Within PBEsol+DMFT, Cu2SnGeO6 (space group Pmm2) (-1% biaxial strain in the (001) plane) is found to have a maximum long-time d-shell magnetic moment in the paramagnetic phase of 0.932 μB and a highest instantaneous on-site magnetic moment of the d electrons of 0.976 μB.
Ti2InN (space group P63/mmc, no. 194) (+1.5% equibiaxial strain in (0001)) was studied in PET-OMAD-S (machine-learned potential), where its strain energy Es equals 4.539 meV per atom and its ⟨σ∥⟩ (tension positive) equals 3.388 GPa.
MnInF6 (space group R-3m, no. 166) was studied in PBEsol, where its near-Fermi-level density of states (DOS, window half-width ≈ 0.2 eV) equals 0.162 states/eV per atom, its spin polarization near the Fermi level equals -10.25 % and its maximum site-projected spin moment equals 2.314 μB.
WMo3TiC5 (space group Amm2, no. 38) (keeping the WMo3CrC5 lattice) was studied in MS-PBEl, where its near-Fermi-level density of states (DOS, window half-width ≈ 0.2 eV) equals 0.445 states/eV per atom.
Within r2SCAN+D4, tetragonal CHN (space group I4mm) (at 4 GPa) (remark: doubtful) is found to have a harmonic mean of the directional hole effective masses of 1.901 m₀.
Within r2SCAN, BaNbAs2 (space group R-3m) (on the lattice of BaNbP2) is found to have a ⟨dNN⟩ of 2.739 Å and an average As-site bond length (3 nearest neighbors) of 2.623 Å.
AuCd-type MoPt (-1.5% equibiaxial strain in (001)) was studied in r2SCAN, where its lattice parameter along the a axis equals 4.409 Å, its cell length b equals 2.688 Å, its length of lattice vector c equals 5.008 Å, its mass per unit volume equals 16.29 g/cm³, its ⟨dNN⟩ equals 2.688 Å and its shortest Pt nearest-neighbour distance equals 2.688 Å. In experiments on MoPt (Pmma), a = 4.475, b = 2.729, c = 4.914 Å (on the paper's own axes). In experiments on unstrained MoPt (phase not stated), the density is 15.7 g/cm³ (approximate).
Within PBEsol, CdPbSeTe (space group P4/nmm) (on the lattice of CdHgSeTe) is found to have a near-Fermi-level density of states (DOS, window half-width ≈ 0.2 eV) of 0.249 states/eV per atom.
Within WC, VMoSi3C5 (space group P3m1, no. 156) (keeping the TaMoSi3C5 lattice) is found to have a near-Fermi-level density of states (DOS, window half-width ≈ 0.2 eV) of 0.310 states/eV per atom.
La2Cu3Sn6 (space group I4mm, no. 107) was studied in PBEsol, where its mean atomic volume equals 23.2 Å³ per atom.
Ti2CuAl2 (space group I4mm, no. 107) (+2% (001) biaxial strain, out-of-plane dimension fixed) was studied in PBEsol, where its near-Fermi-level density of states (DOS, window half-width ≈ 0.2 eV) equals 0.693 states/eV per atom, its strain energy Es equals 9.423 meV per atom and its ⟨σ∥⟩ (tension positive) equals 5.111 GPa.
Within r2SCAN, Fe4Ir8In3Ga (space group Pm-3m, no. 221) (keeping the Fe4Co8In3Ga lattice) is found to have a magnetization M of 1.10 μB/atom.
HfVS2Se2 (space group P-3m1) (on the lattice of HfTaS2Se2) was studied in HSE06 (remark: doubtful), where its theoretical band gap equals 0.44 eV.
Within B3LYP, HgSe (space group R3m, no. 160) (keeping the CdSe lattice) (remark: doubtful: the k-mesh, or the interpolation on it, may be too coarse) is found to have a theoretical band gap of 0.37 eV. In the lab, unstrained HgSe (F-43m) shows a band gap of 0.0 eV (zero-gap material).
AgCu6Ge (space group P-6m2) was studied in r2SCAN, where its mass per unit volume equals 9.207 g/cm³, its ⟨dNN⟩ equals 2.576 Å, its lattice parameter along the a axis equals 5.236 Å, its length of lattice vector c equals 4.267 Å and its average Ag-site bond length (12 nearest neighbors) equals 2.631 Å.
LiLa2FeO6 (space group R-3, no. 148) ([0001] axis strained uniaxially by +0.75%) was studied in r2SCAN (remark: not the ground state), where its magnetization M equals 0.30 μB/atom.
C6H4BrNO (space group P21, no. 4) (P = 8 GPa) was studied in r2SCAN+D4, where its harmonic mean of the directional hole effective masses equals 2.196 m₀.
Au5Al3 (space group Cmmm, no. 65) was studied in r2SCAN+SOC, where its mean atomic volume equals 16.3 Å³ per atom.
Sr10N4SeS3 (space group P1, no. 1) was studied in HSE06, where its B0 equals 51 GPa.
Within HSE06, BeZnSe2 (space group Cm, no. 8) ([010] axis strained uniaxially by -0.8%) is found to have a mean atomic volume of 19.8 Å³ per atom.
C7H3IN4 (space group P21, no. 4) was studied in optB86b-vdW, where its harmonic mean of the directional hole effective masses equals 2.088 m₀.
Within HSE12, TiAlMo5 (space group Fmm2, no. 42) (P = 1.5 GPa) is found to have a mean atomic volume of 15.3 Å³ per atom.
Within PBEsol, Bi2O2Se (space group Immm) (on the lattice of Bi2O2S) is found to have a median of the energy distribution of optical transitions of 3.783 eV.
Within LDA+U, V3PO7 (space group R3m, no. 160) (↑↑↓ spin order) is found to have a magnetization M of 0.18 μB/atom.